DFT results

crystal & symmetry & method & cell volume per atom [A^3/atom] & experiment \\
\hline
rhombohedral Ba1 Bi2 Li4 & R$\bar{3}$m & HSE & 25.9 & - \\
rhombohedral Li1 Lu2 Nb1 O6 & R3 & HSE & 12.8 & - \\
rhombohedral Ca2 Fe1 Nb1 O6 & R3 & PBE+U & 12.9 & - \\
monoclinic ditellurium chloride (Te$_{2}$Cl) & C2/m & r2SCAN+rVV10 & 32.5 & - \\
orthorhombic Br12 Cs4 Mn3 & Cmmm & r2SCAN+U & 33.4 & - \\
tetragonal Al1 Cr1 Si1 & P4/mmm & r²SCAN & 12.8 & - \\
Hf2WTc3 & Ama2 & r²SCAN & 17.1 & - \\
rhombohedral Au3 Rb3 Sb2 & R$\bar{3}$m & HSEsol & 32.6 & volume 32.49 Å³/atom (diffraction) \\